Computed values

crystal, space group, system, theory, result, lab value
NaLaHf₂O₆ (sodium lanthanum hafnium oxide), I4̄2m, -, SevenNet-l3i5+D3(BJ) (machine-learned potential), atomic volume 13.3 Å³/atom, -
Mg₂Zn₄Se₃Te₃, P3m1, -, r²SCAN, directionally averaged hole effective mass (harmonic mean) 0.346 m_0, -
ScGaAl₂N₄ (scandium gallium aluminum nitride), Cm, -, PET-OMat-S (machine-learned potential), wavenumber of the lowest-lying optical phonon at the Brillouin zone centre (negative if imaginary) 171.5 1/cm, -
TiNiGe (titanium nickel germanide), P4/nmm, -, MACE-MPA-0 (machine-learned potential), K_0 145 GPa, -
wurtzite AlN, P6₃mc, -, r2SCAN+D3(BJ), atomic volume 10.4 Å³/atom, volume 10.43 Å³/atom (diffraction)
Pb2SnS2Se, Imm2, -2% uniaxial strain along [100], DFT-LDA, atomic volume 24.7 Å³/atom, -
W-Mo compound WMo₃, Cmmm, -, r²SCAN, formation energy 0.00 eV/atom, -
TaNbSi (tantalum niobium silicide), P3m1, -, GGA-PBE, K_0 161 GPa, -